Calculated properties

Compound  Symmetry  System  experiment  Theory  Remark  Result
CaZn2  Imma  -  -  PBE+D3  -  electronic density of states near the Fermi level (within about 0.4 eV) 0.540 states/eV per atom
NbTi5O12  C2/m  -0.8% biaxial strain in the (001) plane  -  PBEsol  -  calculated E_gap 0.00 eV
orthorhombic ordered InP0.4Sb0.6  Imm2, no. 44  uniaxial strain ∥ [010]: +2%, transverse dimensions constant  -  r²SCAN  -  strain energy 3.340 meV atom⁻¹; axial stress under uniaxial loading (tensile positive) 1.731 GPa
monoclinic AuAl2Bi2  C2/c, no. 15  uniaxial strain ∥ [001]: +1%  -  MACE-MPA-0 (machine-learned potential)  -  cell volume per atom 24.6 Å³/atom
tetragonal BaCaHf2O6  I-42m, no. 121  -  -  MACE-MPA-0+D3(BJ) (machine-learned potential)  -  wavenumber of the lowest-lying optical phonon at the Brillouin zone centre (negative if imaginary) -104.2 cm⁻¹
monoclinic GeSi2N4  Pm, no. 6  (100) biaxial strain, ε = -1.5%  -  PBE  -  longest Ge–neighbour distance in the first coordination sphere 1.858 angstrom; perpendicular strain ε_⊥ along the (100) normal 1.116 %
orthorhombic CoPt2Ni  Cmmm, no. 65  -  -  PBE  -  electronic density of states near the Fermi level (within about 0.2 eV) 1.292 states/eV per atom; average Fermi velocity 2.955 10⁵ m/s; DOS spin polarization near E_F -63.66 %; maximum local spin moment 1.928 μB; orientationally averaged unscreened plasma frequency 6.362 eV; (ρλ)_avg over directions 5.994 10⁻¹⁶ Ω m²
AuCu3-type ScIn3  Pm-3m, no. 221  -  volume 22.18 Å³/atom (diffraction)  vdW-DF-C09  -  cell volume per atom 22.3 Å³/atom
KCoF3  P4/mmm  -  KCoF3 (cubic perovskite, Pm-3m): density 3.821 g/cm³ (298 K, X-ray density)  PBE  -  lattice parameter a 4.077 angstrom; lattice parameter c 8.287 angstrom; density ρ 3.738 g/cm^3; average distance from each atom to its closest neighbor 2.214 angstrom
monoclinic In8N5As3  Pm, no. 6  -  -  PET-OMat-S (machine-learned potential)  without LO-TO splitting  top zone-centre optical mode 488 cm⁻¹
AsI3  -  freestanding sheet  -  PBEsol  -  electron band mass 0.45 m_e
A15 Nb3Ge  Pm-3n, no. 223  +2% (110) biaxial strain, out-of-plane dimension fixed  -  PET-OMat-S (machine-learned potential)  -  strain energy 14.47 meV atom⁻¹; mean in-plane stress (negative in compression) 6.347 GPa